Simulation summary

Within r²SCAN, Mg3Cd3S4Se2 (space group P3m1, #156) is found to have a c33 of 89.59 GPa, a c44 of 15.58 GPa, a ν (Hill average) of 0.359, a longitudinal wave speed cL in a polycrystal of 4.586 km/s, a transverse wave speed cT in a polycrystalline solid of 2.152 km/s and a θD from the mean sound velocity of 246.1 K.
Within HSE06+D3(BJ), CuC2N3 (space group Cmcm, #63) (+3.6% shear strain between [001] and [100]) (remark: doubtful) is found to have a hole effective mass mh* harmonically averaged over directions of 1.051 m0.
RhCo5 (space group P-62m, #189) was studied in GGA-PBEsol, where its transverse wave speed cT in a polycrystalline solid equals 3.374 km/s and its θD from the mean sound velocity equals 503.5 K.
Within PET-OMat-S (machine-learned potential), C1b NiMnSb (+2.25% biaxial strain in the (001) plane) is found to have a cell volume per atom of 18 Å3/atom. When unstrained NiMnSb (F-43m) is measured, the volume is 17.23 Å³/atom (diffraction).
Within r²SCAN+rVV10, ScIr2Ga4 (space group R-3m, #166) is found to have a calculated band gap of 0.0 eV.
Within B3LYP, LaScAl2O6 (space group P4/mmm, #123) (+2.25% shear strain between [100] and [001]) is found to have a calculated Eg^dir of 3.998 eV.
ScMo5 (space group C2/m, #12) was studied in DFT-LDA, where its average DOS within approximately ±0.2 eV of the Fermi level equals 0.700 states/eV per atom.
Within HSE, stannite Cu2CdGeSe4 (-4.5% biaxial strain in the (100) plane, other dimensions held) is found to have a calculated Eg^dir of 1.148 eV, a strain energy per atom of 41.84 meV/atom and an average in-plane normal stress (+ tensile, − compressive) of -7.009 GPa. Experimentally, unstrained Cu2CdGeSe4 (tetragonal stannite, I-42m) has a band gap of 1.2 eV (single crystal, 300 K, optical absorption).
Within PET-MAD-S 1.6 (machine-learned potential), ordered In1.25Ga0.25Al0.5NAs (space group Pm, #6) is found to have a bulk modulus B0 of 88 GPa.
Within N12, ordered Ga0.4Al0.6P (space group Cm, #8) (+1.5% uniaxial strain along [100], other dimensions held) is found to have an energy at which optical absorption first reaches 10 per micrometre of 3.063 eV, a reflectance R at λ = 589 nm of 29.29 %, a real part of the complex refractive index at 589 nm of 3.359, an extinction coefficient k at 589 nm of 0.001, a real part of the complex refractive index at 193 nm of 1.271 and an extinction coefficient k at 193 nm of 2.769.
KNa2Pb2Cl8 (space group P-1) was studied in r²SCAN, where its enthalpy of formation equals -1.5 eV per atom.
Within GGA-PBEsol, Ni2CuAl4 (space group R-3m) is found to have an enthalpy of formation of -0.3 eV per atom.
Within r²SCAN, CoNiRhSe4 (space group Cm) is found to have an average DOS within approximately ±0.2 eV of the Fermi level of 0.535 states/eV per atom.
Within r²SCAN, MgLa2ZrO6 (space group R-3) (+1.5% biaxial strain in the (0001) plane, other dimensions held) is found to have a me* of 2.18 m0.
ordered Hf0.75Zr0.25S2 (space group R-3m, #166) (+1.2% uniaxial strain along [1-100]) was studied in GLLB-SC, where its hole effective mass mh* harmonically averaged over directions equals 0.445 m0.
Within HSE, K2PtCl6-type Rb2MoBr6 is found to have a magnetic moment per atom of 0.2 Bohr magnetons per atom.
zinc-blende HgSe (space group F-43m) (+1.5% shear strain between [001] and [110]) was studied in GGA-PBEsol, where its calculated band gap equals 0.0 eV. Experimentally, unstrained HgSe (F-43m) has a band gap of 0.0 eV (zero-gap material).
Within r²SCAN, Rh7Sn3 (space group C2/m, #12) (-1.5% uniaxial strain along [010]) is found to have a distance from Sn to its farthest first-shell neighbor of 3.180 Å and an average lateral strain of 0.569 %.
Within GGA-PBEsol, Au2GeSe3 (space group Cc) is found to have an enthalpy of formation of -0.1 eV per atom.
Within r²SCAN, a nanosheet of ordered Hf0.25Zr0.25Ti0.5Se2 (+1% uniaxial strain in its plane, at right angles to a shortest lattice vector) is found to have an EA of 5.4 eV.
Within MACE-MPA-0 (machine-learned potential), SrAuO2 (space group R-3m, #166) is found to have a Voigt–Reuss–Hill shear modulus of 17.41 GPa, an E_Hill of 46.96 GPa, a c11 of 74.83 GPa, a c12 of 30.44 GPa, a c13 of 37.08 GPa and a c33 of 121.1 GPa.
Rb5AgO2Se (space group P4/mmm, #123) was studied in evGW@r²SCAN, where its calculated Eg^dir equals 3.438 eV.
Sc6MnGeN (space group F-43m, #216) was studied in HSE, where its calculated band gap equals 0.0 eV.
Within HSE, TiRu6Si5 (space group Cmmm) (+0.5% uniaxial strain along [010]) is found to have an average DOS within approximately ±0.4 eV of the Fermi level of 0.090 states/eV per atom, a strain energy per atom of 0.287 meV/atom and a uniaxial normal stress (compression negative) of 1.456 GPa.
MnTeS2 (space group R-3m, #166) was studied in GGA-PBEsol, where its magnetic moment per atom equals 0.5 Bohr magnetons per atom.
rutile VO2 (space group P42/mnm) (-1.5% uniaxial strain along [110]) was studied in r²SCAN+SOC, where its magnetic moment per atom equals 0.3 Bohr magnetons per atom.
Within MACE-MPA-0 (machine-learned potential), Ag3Pd5 (space group Imm2, #44) is found to have a cell volume per atom of 16 Å3/atom.
Within r²SCAN, Ti6Al3C2N (space group P6_322, #182) is found to have an a of 5.264 Å, a c-axis lattice parameter of 13.61 Å, a calculated density of 4.131 g/cc, an average nearest-neighbor distance ⟨dNN⟩ of 2.280 Å, a min. Al–1NN distance of 2.852 Å and a distance from Al to its farthest first-shell neighbor of 3.041 Å.
Ni2RuTaO6 (space group R3, #146) was studied in r²SCAN, where its calculated density equals 7.837 g/cc, its average nearest-neighbor distance ⟨dNN⟩ equals 1.987 Å, its a equals 5.085 Å, its c-axis lattice parameter equals 14.06 Å and its avg. NN distance at the Ru site (6 neighbors) equals 2.047 Å.
Within r²SCAN, RuRh4Ni5 (space group P3m1) (+1.5% biaxial strain in the (0001) plane) is found to have an average DOS within approximately ±0.2 eV of the Fermi level of 1.353 states/eV per atom, a spin polarisation in the vicinity of the Fermi level of -35.34 %, a maximum local spin moment of 1.014 μ_B, a strain energy per atom of 7.566 meV/atom and an average in-plane normal stress (+ tensile, − compressive) of 6.149 GPa.
Within HSE06@PBE, ordered Sn0.625Ge0.375O (space group P4mm, #99) (+0.75% biaxial strain in the (001) plane) is found to have a calculated Eg^dir of 1.267 eV.
Ta8In (space group I4/mmm, #139) was studied in GGA-PBEsol, where its average DOS within approximately ±0.2 eV of the Fermi level equals 1.003 states/eV per atom.